Calculated properties

rhombohedral AgCrSeTe (R3m), +1.5% biaxial strain parallel to (0001) / SevenNet-0 (machine-learned potential) / mean atomic volume 24 Å3/atom
trigonal ordered W0.5Mo0.5N (P3m1), -3% biaxial strain parallel to (0001) / DFT (PBEsol) / mean atomic volume 11 Å3/atom
orthorhombic ordered Ge0.25Sn0.75O2 (Cmmm) / DFT (PBE) / mean atomic volume 12 Å3/atom
Ba2ZrTiO6 (P4mm) / rigid-ion Morse (force field) (remark: doubtful) / mean atomic volume 14 Å3/atom
tetragonal tungsten selenide (WSe3) (P4/ncc), -0.5% biaxial strain parallel to (001) / PBE+D3(BJ) / mean atomic volume 28 Å3/atom
monoclinic ordered HgS0.25Se0.25Te0.5 (Cm) / Stillinger-Weber (force field) / mean atomic volume 30 Å3/atom
orthorhombic scandium indium nitride (Sc2InN3) (Immm) / DFT (r2SCAN) / mean atomic volume 12 Å3/atom
tetragonal lead titanium tin oxide (PbTi2SnO6) (P4/mmm) / MACE-MPA-0+D3(BJ) (machine-learned potential) / mean atomic volume 12 Å3/atom
hexagonal ordered Si0.5Ge0.5 (P-6m2) / DFT (PBE) / mean atomic volume 22 Å3/atom
rhombohedral ordered Ge0.5Sn0.5C (R3m), +0.8% axial strain in the [0001] direction / PET-OMat-S (machine-learned potential) / mean atomic volume 15 Å3/atom
InAlNAs (Pmm2) / DFT (PBEsol) / mean atomic volume 18 Å3/atom
AlN (Fm-3m), at 10 GPa / MACE-MPA-0+D3(BJ) (machine-learned potential) / mean atomic volume 8 Å3/atom [measured: AlN (P63mc) at ambient pressure: volume 10.43 Å³/atom (diffraction)]
orthorhombic ordered CuIn0.5Al0.5O2 (Imm2) / SevenNet-0+D3(BJ) (machine-learned potential) / mean atomic volume 12 Å3/atom
rhombohedral bismuth iron oxide (BiFeO3) (R3c) / PET-OMat-S (machine-learned potential) (remark: not the ground state) / mean atomic volume 13 Å3/atom [measured: volume 12.40 Å³/atom (10 K, diffraction)]
moschelite (HgI), +1.5% axial strain in the [100] direction / r2SCAN+D3(BJ) / mean atomic volume 36 Å3/atom [measured: unstrained HgI (I4/mmm): volume 34.92 Å³/atom (150 K, diffraction)]
trigonal hafnium tin selenide (HfSn3Se8) (P-3m1), -1.2% biaxial strain parallel to (0001) / PBE+D3(BJ) / mean atomic volume 25 Å3/atom